DFT results

galena (PbS) (Fm-3m)
functional: LDA
remark: without LO-TO splitting
highest Γ-point phonon frequency: 67 cm⁻¹
expt.: highest zone-centre phonon = 65 cm⁻¹ (at 300 K)

InAlO3 (R3c)
functional: SevenNet-l3i5 (machine-learned potential)
remark: without LO-TO splitting
highest Γ-point phonon frequency: 669 cm⁻¹